DFT results

Calculations on In2ScAl2N5 (R3m) with PBEsol yield a volume of 13.2 Å³/atom.
Calculations on Ge2SbGaTe5 (P3m1) with rev-vdW-DF2 yield an average DOS within approximately ±0.2 eV of the Fermi level of 0.280 states/eV per atom.
Calculations on HgSiBi2 (P3m1) (3 GPa) with PBEsol (remark: doubtful) yield an average band velocity magnitude at EF of 4.970 10⁵ m/s.
Calculations on SnHf3O8 (P3m1) (+1% biaxial strain in the (0001) plane) with LDA yield a conduction-band effective mass of 1.11 m0.
Calculations on WFe2Al (Fm-3m) with PBE (remark: not the ground state) yield a volume of 12.5 Å³/atom.
With Stillinger-Weber (force field), we obtain for ordered Hg0.5Zn0.5S (P3m1) a volume of 22.3 Å³/atom.
With PBE, we obtain for BaCuHfO4 (I4mm) (at 8 GPa) a volume of 13.0 Å³/atom.
Calculations on TaNbO5 (Pmn21) (under biaxial strain of -1.5% in the (001) plane) with PBEsol yield a volume of 13.6 Å³/atom.
Calculations on SrCoMn2O6 (C2/m) with PBE+U yield a formation energy per atom of -2.03 eV atom⁻¹.
Calculations on Ag3CuAu2Sn2 (Amm2) with PET-OMat-S (machine-learned potential) yield a volume of 18.7 Å³/atom.
Experimentally, Y2MgSe4 (Fd-3m) has a = 11.571 Å (powder XRD). With PBE, we obtain for Y2MgSe4 (Fd-3m) a calculated density of 4.317 g/cm3, an average nearest-neighbor distance of 2.692 Å, a lattice parameter a of 11.68 Å and an average Mg-site bond length (4 nearest neighbors) of 2.622 Å.
With PBE, we obtain for hexagonal La2O3 (P-3m1) (uniaxial strain ∥ [0001]: -1%) an avg. transverse strain εT of 0.251 %.
Calculations on RuFe (Cm) (under biaxial strain of +1% in the (001) plane) with PBEsol (remark: doubtful) yield an average DOS within approximately ±0.2 eV of the Fermi level of 1.451 states/eV per atom, a strain energy of 4.124 meV per atom and a mean in-plane stress σ∥ (positive = tensile) of 5.569 GPa.
Calculations on Ge3Si (P2/m) with GFN1-xTB (tight binding) yield a lowest q = 0 optical phonon frequency ν_opt (minus sign if imaginary) of 53.84 1/cm.
With PW91, we obtain for Li2NiZrO4 (C2/m) (-2.4% uniaxial strain along [010], other dimensions held) a reciprocal of the direction-averaged inverse hole effective mass of 1.391 m0, a maximum site-projected spin moment of 1.524 μB, a strain energy of 5.645 meV per atom and a σ (uniaxial, tension positive) of -7.726 GPa.
With PBEsol, we obtain for ordered Pt2Ge0.5Si0.5 (C2/m) (1.5 GPa) an average DOS within approximately ±0.2 eV of the Fermi level of 0.250 states/eV per atom.
Calculations on Sc2InAlN4 (P2/m) (+0.75% uniaxial strain along [001]) with PBE yield a maximum first-shell Sc–neighbour separation r_max of 2.329 Å and an avg. transverse strain εT of -0.170 %.
Calculations on SrCaSn2O6 (P4/mmm) with PBE (remark: without LO-TO splitting) yield a highest Γ-point phonon frequency of 757 1/cm.
With MACE-MPA-0 (machine-learned potential), we obtain for WAs (I41md) an elastic stiffness coefficient c44 of 77.39 GPa.
With PBE+D3(BJ), we obtain for SnPtS4 (P3m1) (under biaxial strain of -0.8% in the (0001) plane) a lowest q = 0 optical phonon frequency ν_opt (minus sign if imaginary) of 28.69 1/cm, a mean electronic dielectric constant ε∞ of 10.66 and a long-wavelength index of refraction (isotropic average) of 3.265.
With PBE, we obtain for Mg4GeSiO8 (P3m1) a calculated E_gap of 4.05 eV.
With PBE, we obtain for Ti2Ge2TeO (P4mm) (remark: doubtful) an average DOS within approximately ±0.2 eV of the Fermi level of 0.243 states/eV per atom.
With SevenNet-0 (machine-learned potential), we obtain for MoAl12 (Im-3) (uniaxial strain ∥ [111]: -3%) a volume of 16.7 Å³/atom.
With PBE+D3, we obtain for Zn3Bi (I4/mmm) an average DOS within approximately ±0.2 eV of the Fermi level of 0.310 states/eV per atom and an average band velocity magnitude at EF of 12.89 10⁵ m/s.
Calculations on La2FeSnO6 (Fm-3m) (10 GPa) with PBE yield an average DOS within approximately ±0.2 eV of the Fermi level of 0.591 states/eV per atom, a spin polarization near the Fermi level of -93.90 % and a maximum site-projected spin moment of 3.315 μB.
With PBE, we obtain for Co4Al3Fe (P4/mmm) (under biaxial strain of +1% in the (100) plane) an average DOS within approximately ±0.2 eV of the Fermi level of 0.375 states/eV per atom, a spin polarization near the Fermi level of 50.87 %, a maximum site-projected spin moment of 2.795 μB, a strain energy of 1.502 meV per atom and a mean in-plane stress σ∥ (positive = tensile) of 2.301 GPa.
Calculations on HfGe2TaO8 (C222) with PBE yield an average DOS within approximately ±0.4 eV of the Fermi level of 0.177 states/eV per atom.
With PET-OMAD-S (machine-learned potential), we obtain for Hf2Ti2CN3 (R3m) a volume of 10.6 Å³/atom.
Calculations on BiGaPAs (P3m1) with PBEsol (remark: without LO-TO splitting) yield a highest Γ-point phonon frequency of 351 1/cm.
With PBEsol, we obtain for SnSi2C3 (Cmc21) a lattice parameter a of 9.692 Å, a b lattice parameter of 5.587 Å, a cell length c of 5.281 Å, a calculated density of 4.898 g/cm3 and an average nearest-neighbor distance of 1.933 Å.
Calculations on Zr5SiN8 (F-43m) with PET-OMat-S (machine-learned potential) yield an aggregate compressional wave velocity VP of 7.761 km/s, an isotropic aggregate VS of 4.124 km/s and a Debye temperature derived from elastic moduli of 585.5 K.
With PET-MAD-S 1.6+D3(BJ) (machine-learned potential), we obtain for HfZr2TiO8 (Cmm2) (under biaxial strain of +2.4% in the (001) plane) a strain energy of 14.97 meV per atom and a mean in-plane stress σ∥ (positive = tensile) of 7.989 GPa.